Q: What does PET-OMAD-S (machine-learned potential) give for hexagonal close-packed Re (at p = 4 GPa)?
A: The mean atomic volume is 14.4 Å³/atom.
In experiments on Re (P63/mmc) at ambient pressure, the volume is 14.71 Å³/atom (diffraction).

Q: What does DFT (PBEsol) give for rock-salt CaS [Fm-3m]?
A: The mean atomic volume is 22.4 Å³/atom.
Experiment gives CaS (Fm-3m) a volume of 23.03 Å³/atom (diffraction).

Task: estimate the DFT (PBEsol) result for BeWO₄ [#216].
Answer: mean atomic volume 20.0 Å³/atom

Q: What does Stillinger-Weber (force field) give for wurtzite ZnS (+2.25% isotropic strain within the (0001) plane)?
A: The mean atomic volume is 20.1 Å³/atom.
As measured, unstrained ZnS (P63mc) has a volume of 19.81 Å³/atom (diffraction).